1. Cu₂GaInO₄ (P3̄m1): DFT (PBE) (remark: doubtful) hole effective mass m_h* harmonically averaged over directions 3.123 m_0
2. B2 CuY: DFT (PBEsol) electronic DOS in a window of about ±0.2 eV centered on the Fermi energy 0.583 states/eV per atom, ⟨v_F⟩ 5.811 10⁵ m/s, arithmetic mean of the Voigt and Reuss shear moduli 38.53 GPa, Hill-averaged Young's modulus 99.09 GPa, elastic constant C11 125.9 GPa, elastic constant C12 52.70 GPa; vs measured: C11 113.4 GPa (300 K, experiment quoted from Morris et al. 2004), C12 47.7 GPa
3. cristobalite-type BO₄P (I4̄), (001) biaxial strain, ε = +1.5%: HSE06@PBE calculated minimum direct band gap 9.640 eV
4. PtSSe (C2/m), (010) biaxial strain, ε = +3%: optB88-vdW volume 21.6 Å3/atom
5. NaLaRu2O6 (Amm2): DFT (PBE) volume 12.0 Å3/atom
6. AlN (Fm-3m): CHGNet 0.3.0 (machine-learned potential) bulk elastic modulus 216 GPa; vs measured: bulk modulus 304 GPa (shock compression equation of state)
7. AlB₂N₂P (Cm), (001) biaxial strain, ε = +0.5%: PBE+D3 calculated band gap 0.28 eV
8. Cd₂Hg₆S₇Se (Cm): Stillinger-Weber (force field) bulk elastic modulus 64 GPa
9. Hf₂N (P4₂/mnm), (110) biaxial strain, ε = +1.2%: PET-OMat-S (machine-learned potential) volume 15.7 Å3/atom
10. AlAs₂Ga₂Sb (Cm), under biaxial strain of +2% in the (001) plane, other dimensions fixed: DFT-LDA hole effective mass m_h* harmonically averaged over directions 0.074 m_0, strain-induced change in total energy 9.152 meV/atom, average in-plane stress (σ_xx + σ_yy)/2 (tensile > 0) 2.920 GPa
11. NiPd (R3̄m): MEAM (force field) relative energy vs. the P4/mmm polymorph 43.66 meV/atom
12. Ca₃O₂Se (I4/mmm): DFT (PBEsol) theoretical density 3.514 g cm⁻³, mean nearest-neighbour (NN) spacing 2.375 angstrom, lattice parameter a 3.769 angstrom, length of lattice vector c 15.38 angstrom, mean radius of the first coordination shell around the calcium site 2.558 angstrom